DFT results

| Formula | Symmetry | Case | Theory | Remark | Result | experimental value |
|---|---|---|---|---|---|---|
| InGeSe | R-3m | - | HSE06+D3 | - | volume per atom 26.3 Å³ per atom | - |
| LuNdO6Sc2 | Pmn21 | - | HSE06 | - | κ_L along the highest-κ_L direction (BTE, HSE06, 300 K) 3.92 W/mK | - |
| B2GaTi2 | P-6m2 | - | PBEsol | - | compression modulus 169 GPa | - |
| BiS4Tl | Pcca | temperature: 900, bands: hse06, doping: 19 | Boltzmann transport in two models of scattering (r2SCAN's bands fitted to HSE06's, with spin-orbit coupling) | - | dual-sign Seebeck coefficient at 900 K -14 μV/K | - |
| Al6O16Sr4W | I-4 | (211) slab | r2SCAN | - | surface energy per unit area 1.31 J/m^2 | - |
| Cs4Lu3NaO12Ta2 | P21212 | - | r2SCANh | without LO-TO splitting | ω_max(Γ) 717 1/cm | - |
| BiIn2Li2Sb | P4/nmm | - | r2SCAN+rVV10 | - | crystallographic density D_x 5.73 g/cm^3; cohesive energy (E_coh) 2.56 eV atom⁻¹; total DOS at the Fermi energy 0.328 per eV per atom | - |
| Co3Cu4O8Rh | R-3m | - | r2SCAN+U | - | magnetic moment 0.00 μB/atom | - |
| In3S6Sc | P-31c | - | r2SCAN | - | crystallographic density D_x 2.99 g/cm^3; formation energy with respect to competing phases 89 meV/atom; cohesive energy (E_coh) 3.93 eV atom⁻¹ | - |
| Rb2In6As4Se | Fmm2 | temperature: 600, bands: hse06, carriers: holes, doping: 19 | strained cells' stresses (r2SCAN+rVV10) | - | longitudinal elastic constant supplied to AMSET 63 GPa | - |
| AlMn4Si3 | R3 | - | r2SCAN | - | E_f -0.30 eV atom⁻¹ | - |
| HfMoSSeTe2 | P-3m1 | temperature: 300, doping: 20 | r2SCAN | - | complexity factor N_v*K* at an electron doping level of 10²⁰ cm⁻³ and T = 300 K 3.7; ratio of the maximum n-type power factor along the best axis to the worst-axis power factor at the same carrier concentration and 300 K 1000; N_v*K* for holes (p = 10²⁰ cm⁻³, T = 300 K) 0.4 | - |
| Bi4O4Sb5Ta16Y4 | Cmmm | - | r2SCAN+rVV10 | - | volume per atom 19.7 Å³ per atom | - |
| Sb2SrZn2 | Pnma | - | HSE06 | - | theoretical smallest direct gap 0.61 eV | Sb2SrZn2 (P-3m1): band gap = 0.27 eV (polycrystal, thermal gap from the Seebeck maximum) |
| Al9Ca5In6 | R-3m | - | r2SCAN | - | ratio of the second-largest to the largest principal plasma energy 0.99; α_sol (flat surface) 21 %; visible light transmittance of a film 10 nm thick 16 %; quasi-static Q_LSPR (−ε_1/ε_2) at 532 nm 1.66; optical reflectivity at a wavelength of 532 nm 82 %; ΔR between polarizations at 532 nm 1 points | - |
| Ni3ZnAl2 | P4/mmm | spin-orbit: if heavy | r2SCAN | - | lowest principal value of ρ_e-ph at 300 K from r2SCAN with any correction for spin-orbit interaction 7.06 micro-ohm cm; resistivity along the most resistive direction divided by that along the least resistive (r²SCAN, any spin-orbit correction included) 1.02; phonon contribution to the electrical resistivity at 77 K (Ziman formula) 1.09 micro-ohm cm; r2SCAN phonon-limited temperature coefficient of resistivity α at 300 K with any correction for spin-orbit coupling 0.367 % per K; Drude relaxation time at 300 K (r2SCAN, with any spin-orbit correction) 16.1 fs; plasma frequency (r2SCAN, with any SOC correction) 6.54 eV | - |
| Er2HfS5 | Pnma | (103) slab | r2SCAN+rVV10 | - | surface energy per unit area 0.90 J/m^2 | - |
| BaHgGeSe4 | Ama2 | - | HSE06 | - | theoretical energy band gap 2.12 eV | band gap = 2.49 eV (orthorhombic) |
| Y2HfO5 | Cmcm | - | r2SCAN | - | compression modulus 153 GPa | - |
| F6NNbO | P42cm | - | r2SCAN+rVV10 | - | volume per atom 14.5 Å³ per atom | - |
| LiVS2 | R-3m | - | r2SCAN+rVV10 with independent particles and HSE06's gap | - | IPA optical dielectric constant 10.06; absorption coefficient at 589 nm 40.57 per μm | - |
| Ge3IPSn2 | Fdd2 | temperature: 300 | HSE06 | - | HSE06 four-phonon scattering fraction for heat-carrying modes at 300 K 22 %; phonon mean free path at 50% cumulative lattice thermal conductivity at 300 K (BTE, HSE06) 5.7 nm | - |
| CsSn2Cl6 | Fm-3m | - | r2SCAN+rVV10 | - | current spin polarization P (majority minus minority) 0.00 %; rms group velocity of electrons at the Fermi energy 8.31 10⁵ m/s; lowest plasma frequency ω_p along any direction 2.83 eV; ρλ product 51.5 10⁻¹⁶ Ω m²; ρλ along the best axis 51.5 10⁻¹⁶ Ω m²; (ρλ)_max (worst axis) 51.5 10⁻¹⁶ Ω m² | - |
| O12Sn5Ti | Pc | start: r²SCAN, carriers: electrons | G₀W₀@r2SCAN | - | smallest principal electron effective mass (G₀W₀) 0.20 m_0; G0W0 electron effective mass along the heaviest direction 28.49 m_0; assured electron density-of-states effective mass (G0W0) 0.43 m_0; G₀W₀ conduction-band complexity factor 1.5; assured G₀W₀ conduction-band complexity factor 1.5 | - |